Computed values

Compound & Space group & Theory & V/N [Å3/atom] & experiment \\
\hline
Ba$_{2}$ThGeO$_{6}$ & Fm$\bar{3}$m, no. 225 & r²SCAN & 15 & - \\
rhombohedral HgMnO$_{3}$ & - & r²SCAN & 11 & - \\
LuCuSe$_{2}$ (lutetium copper selenide) & I$\bar{4}$2d, no. 122 & r²SCAN & 26 & - \\
Nb$_{4}$Al$_{4}$Si$_{2}$C$_{9}$ & P$\bar{3}$m1, no. 164 & r²SCAN & 11 & - \\
Ag$_{2}$ZnHfTe$_{4}$ (silver zinc hafnium telluride) & P$\bar{4}$2m, no. 111 & r²SCAN & 33 & - \\
ZnMnGe$_{2}$O$_{6}$ & C2/c, no. 15 & r²SCAN+U+rVV10 & 11 & - \\
Zr$_{5}$TiO$_{2}$ (zirconium titanium oxide) & C2, no. 5 & r²SCAN & 17 & - \\
Mn4Co7Si6 & Im-3m & r²SCAN & 12 & - \\
RbPd$_{2}$F$_{5}$ (rubidium palladium fluoride) & Imma, no. 74 & r²SCAN & 16 & - \\
Y-Rh-Pd-Au compound YRhPd$_{4}$Au$_{2}$ & P4/mmm, no. 123 & GGA-PBE & 17 & - \\
arsenic triiodide & Fdd2, no. 43 & r²SCAN+D4 & 40 & AsI3 (R-3): volume = 40.19 Å³/atom (diffraction) \\
Mn$_{9}$O$_{8}$Cl$_{2}$ & C2/m, no. 12 & r²SCAN+U & 13 & - \\
SnWO4 & I41md & r²SCAN+U & 12 & SnWO4 (Pnna): volume = 13.65 Å³/atom (diffraction) \\
CsMn$_{3}$ZnSb$_{3}$ (cesium manganese zinc antimonide) & Pma2, no. 28 & r²SCAN & 28 & - \\
triiron tetraselenide & C2/m, no. 12 & r²SCAN & 21 & volume = 17.70 Å³/atom (diffraction) \\
K$_{2}$AgAuF$_{8}$ (potassium silver gold fluoride) & Fmmm, no. 69 & r²SCAN & 17 & - \\